Simulation summary

Sc3N (space group No. 167), at the lattice parameters of Sc3O by r2SCAN => ⟨d_NN⟩ 2.240 Å, ⟨d_NN⟩ (N site, 6-fold coordination) 2.240 Å
CaTl2Bi2 (space group No. 63) by LDA (remark: doubtful: it includes the strain energy of another functional's geometry) => E_f -0.3 eV atom⁻¹
MgCu2SiTe4 (space group No. 121) by PBEsol => mean atomic volume 27 A^3/atom
V2PdAuNi8 (space group No. 115) by MACE-MPA-0 (machine-learned potential) => E_f -0.1 eV atom⁻¹
SrLiSb (space group No. 194) by r2SCAN => E_f -1.1 eV atom⁻¹
Cu2SO3 (space group No. 14), (010) in-plane biaxial strain of +1.6% by PBEsol => median of the energy distribution of optical transitions 5.460 eV, strain-induced change in total energy 1.718 meV/atom, average in-plane stress (tensile positive) 1.684 GPa
Nb3PtS8 (space group No. 164) by HSE06+D3(BJ) => N(E) within ~0.4 eV of E_F 0.344 states/eV per atom
VSnTiS6 (space group No. 8) by r2SCAN+D3(BJ) => mean atomic volume 20 A^3/atom
CaCdOS (space group No. 186), under uniaxial strain of +0.5% in the [0001] direction by LDA => CBM effective mass 0.25 m_e
Fe2Pt5Ni3 (space group No. 12) by MACE-MPA-0 (machine-learned potential) => mean atomic volume 14 A^3/atom
V7Ag (space group I4/mmm) by OFR2 (remark: doubtful: the average over energy may be far from the value at the Fermi level itself, and can even change the other way) => N(E) within ~0.2 eV of E_F 1.050 states/eV per atom
AuAg3 (space group No. 25) by PET-OMAD-S (machine-learned potential) => mean atomic volume 17 A^3/atom
BaAl2HfO6 (space group No. 123) by MACE-MPA-0 (machine-learned potential) => G_Hill 89.82 GPa, Hill-averaged Young's modulus 231.0 GPa, c11 274.1 GPa, c12 174.1 GPa, c13 106.6 GPa, c33 298.3 GPa
ordered GeS0.4Se0.2Te0.4 (space group No. 166) by r2SCAN (remark: doubtful: the gap is so narrow that the bands may be inverted) => CBM effective mass 0.12 m_e
ordered ZrSe1.6Te0.4 (space group No. 156) by rev-vdW-DF2 => mean atomic volume 26 A^3/atom
chalcopyrite AgAlSe2 (space group I-42d) by PBEsol => mean atomic volume 24 A^3/atom; vs measured: volume 23.83 Å³/atom (diffraction)
C12H12O4 (space group C2/m), at 1.5 GPa by r2SCAN+D3(BJ) (remark: without LO-TO splitting) => highest-frequency Γ mode without LO–TO splitting 3206 cm⁻¹
CdCr2Te4 (space group No. 227) by r2SCAN => N(E) within ~0.4 eV of E_F 0.112 states/eV per atom, spin polarization near the Fermi level 72.25 %, maximum atom-resolved spin moment 3.249 μB
CrFe3 (space group No. 194) by PBEsol => density ρ 8.969 g/cc, ⟨d_NN⟩ 2.412 Å, a-axis lattice constant 4.897 Å, unit-cell parameter c 3.914 Å, ⟨d_NN⟩ (Fe site, 12-fold coordination) 2.431 Å
Mg2Pt9Pd (space group No. 123) by HSE06 => mean atomic volume 15 A^3/atom
GaAl4N2As3 (space group I-4m2), at 3 GPa by r2SCAN+D3(BJ) => mean atomic volume 16 A^3/atom
VBr3 (space group C2/m) by LDA => E_f -1.3 eV atom⁻¹; vs measured: VBr3 (R-3): formation enthalpy -433.5 kJ/mol (298 K)
CaPbTe2 (space group No. 123) by B3PW91 => computed E_g (direct) 1.881 eV
ordered Sn0.25Ge0.75 (space group No. 115) by PET-OMat-S (machine-learned potential) => lowest zone-centre optic mode frequency (negative when imaginary) 55.81 cm⁻¹